In the lab, SnTe (Fm-3m) at ambient pressure shows a bulk modulus of 37.8 GPa (isotropic average of measured elastic constants). PBEsol gives rock-salt SnTe (6 GPa) a B0 of 73 GPa.
Measurements on Sr (Fm-3m) find a band gap of 0 eV (fcc, a metal, no gap). LDA (VWN) gives Sr (Fm-3m) a calculated Eg of 0.00 eV.
Experimentally, unstrained BaMg2Sb2 (P-3m1) has a volume of 31.92 Å³/atom (diffraction). PBEsol predicts that BaMg2Sb2 (P-3m1) (-1.6% isotropic strain within the (0001) plane) has an average volume per atom of 31.0 Å3/atom.
PBEsol predicts that SrRh2Ge2 (I4/mmm) has a density of electronic states g(E) within roughly 0.2 eV on either side of the Fermi level of 0.306 states/eV per atom, a polycrystalline shear modulus in the Voigt-Reuss-Hill approximation of 62.22 GPa, a modulus of elasticity (Hill average) of 154.1 GPa, an elastic constant C11 of 195.4 GPa, an elastic constant C12 of 82.00 GPa and an elastic constant C13 of 59.80 GPa.
PBEsol predicts that Ba2ZnTeO6 (Fm-3m) has an average volume per atom of 13.4 Å3/atom.
As measured, LiAlO2 (P41212) has a volume of 10.43 Å³/atom (345 K, diffraction). PW91 gives α-LiAlO2 (R-3m) an average volume per atom of 8.2 Å3/atom.
Measurements on Mo (Im-3m) find a volume of 15.58 Å³/atom (diffraction). EAM (force field) gives Mo (Im-3m) an average volume per atom of 15.6 Å3/atom.
Experiment gives PbS (Fm-3m) at ambient pressure a longitudinal speed of sound of 3.75 km/s (298 K) and a Debye temperature of 229 K (from elastic constants). Experiment gives PbS (NaCl type, Fm-3m) at ambient pressure a transverse speed of sound of 1910 m/s. PET-OMAD-S (machine-learned potential) gives galena (PbS) (Fm-3m) (at 3 GPa) a polycrystalline longitudinal sound velocity of 3.545 km/s, a polycrystalline shear wave velocity of 1.829 km/s and a ΘD (elastic) of 210.0 K.
PBEsol gives cubic CaF2 ((001)-plane biaxial strain: -3%, cell clamped out of plane) a mh* (harmonic average over directions) of 1.790 m_e, a strain energy Es of 19.03 meV per atom and a direction-averaged in-plane stress σip (positive for tension) of -7.356 GPa.
PET-OMAD-S (machine-learned potential) gives NiSi2 (Fm-3m) (6 GPa) (remark: without LO-TO splitting) a maximum zone-center phonon frequency (no LO-TO splitting) of 341 cm-1.
PBEsol predicts that ZrTiN2 (R-3m) has a density of electronic states g(E) within roughly 0.2 eV on either side of the Fermi level of 0.388 states/eV per atom and an average vF of 6.861 10⁵ m/s.
r²SCAN predicts that TaWCu2 (Fm-3m) (remark: doubtful: the cell is unstable against strain in DFT) has an elastic constant C11 of 96.91 GPa, an elastic constant C12 of 290.7 GPa and an elastic constant C44 of 89.42 GPa.
PET-OMAD-S (machine-learned potential) predicts that In2PN (P-4m2) (remark: without LO-TO splitting) has a maximum zone-center phonon frequency (no LO-TO splitting) of 444 cm-1.
PBE predicts that Hf2TiC2N (P3m1) has an average volume per atom of 11.6 Å3/atom.
Experimentally, BeO (P63mc) has a volume of 6.90 Å³/atom (diffraction). PBE gives wurtzite BeO (P6_3mc) an average volume per atom of 7.0 Å3/atom.
Experiment gives LiIO3 (P63) a volume of 13.44 Å³/atom (diffraction). PBEsol predicts that LiIO3 (P6_3) has an average volume per atom of 12.8 Å3/atom.